Simulation summary

We ran PET-MAD-S 1.6 (machine-learned potential) on Ga1 Mg1 Se2 Te2 Tl1 (C2) and found that its shear modulus (Hill average) is 16.30 GPa, its Young's modulus (Hill average) is 41.35 GPa, its Poisson's ratio (Hill average) is 0.269, its longitudinal speed of sound in a polycrystal is 3.063 km/s, its transverse speed of sound in a polycrystal is 1.723 km/s and its elastic Debye temperature is 182.2 K.
When K1 Na2 Sc3 Se6 (Cm) is calculated with r2SCAN+D3(BJ) (remark: doubtful: it includes the strain energy of another functional's geometry), the formation energy is -1.85 eV/atom.
We ran optB88-vdW on Hf1 S2 Se4 Sn2 (P3m1) and found that its hole mass (harmonic mean over directions) is 0.603 m_e.
We ran HSE06 hybrid DFT on Al2BP2As (P3m1) (-0.5% biaxial strain in the (0001) plane) and found that its theoretical smallest direct gap is 2.145 eV.
We ran HSE06 hybrid DFT on Ag1 Ca1 S1 Se2 Y1 (Cmcm) and found that its theoretical band gap is 2.27 eV.
When TaNb2WO6 (R3) is calculated with DFT-LDA (remark: doubtful: it includes the strain energy of another functional's geometry), the energy of mixing from Nb3WO6 and Ta3WO6 in the R3 structure is -1.021 meV/atom.
We ran PET-OMat-S (machine-learned potential) on Ca2MgAl2Se6 (P1) (remark: doubtful: the cell and its end members may not have kept one structure) and found that its energy of mixing from Mg3Al2Se6 and Ca3Al2Se6 in the R3 structure is 19.40 meV/atom.
We ran TM on Al2 As2 In1 P1 (P3m1) and found that its formation energy is -0.33 eV/atom.
In the lab, unstrained Al4 C4 Si1 (hexagonal wurtzite-type Al4 C4 Si1, P63mc) shows a band gap of 2.5 eV (phase modulated spectroscopic ellipsometry). We ran HSE06 hybrid DFT on Al4 C4 Si1 (P6$_3$mc) (+2.25% uniaxial strain along [11-20], other dimensions held) and found that its theoretical band gap is 1.77 eV.
When Ni5 Pb1 (R32) is calculated with EAM (force field), the lowest optical phonon at the zone centre (negative if imaginary) is -59.91 cm⁻¹.
When LaAl2Si2 (P-3m1) (+3% biaxial strain in the (0001) plane, other dimensions held) is calculated with HSE06 hybrid DFT, the density of states within about 0.2 eV of the Fermi level is 0.320 states/eV per atom, the energy relative to the unstrained cell is 20.03 meV/atom and the mean in-plane stress, positive in tension is 4.567 GPa.
We ran PET-OMat-S (machine-learned potential) on Ni2 Sr1 Zn3 (P6/mmm) and found that its shear modulus (Hill average) is 36.14 GPa, its Young's modulus (Hill average) is 93.84 GPa, its elastic constant C11 is 110.9 GPa, its elastic constant C12 is 44.93 GPa, its elastic constant C13 is 65.59 GPa and its elastic constant C33 is 137.2 GPa.
We ran rev-vdW-DF2 on Cu1 Hf1 Mg1 Zn1 (F$\bar{4}$3m) and found that its density of states within about 0.2 eV of the Fermi level is 0.400 states/eV per atom and its mean Fermi velocity is 6.353 10⁵ m/s.
When lanthanum indium oxide (P6$_3$/mmc) (-1.2% biaxial strain in the (0001) plane) is calculated with HSE06 hybrid DFT, the lattice constant a is 3.777 Å, the lattice constant c is 12.51 Å, the density is 6.484 g/cm³, the mean distance to the nearest neighbour is 2.171 Å, the shortest distance from In to its first shell of neighbours is 2.087 Å and the longest distance from In to its first shell of neighbours is 2.181 Å.
We ran WC on Au1 Cu1 In2 Te4 (I$\bar{4}$2m) and found that its elastic constant C44 is 24.74 GPa, its Poisson's ratio (Hill average) is 0.345, its longitudinal speed of sound in a polycrystal is 3.346 km/s, its transverse speed of sound in a polycrystal is 1.628 km/s and its elastic Debye temperature is 173.5 K.
When ordered Ba$_{0.5}$Sr$_{0.5}$SeO$_3$ (R$\bar{3}$) (+1.5% uniaxial strain along [1-100]) is calculated with DFT (PBEsol) (remark: without LO-TO splitting), the highest zone-center phonon is 766 cm-1.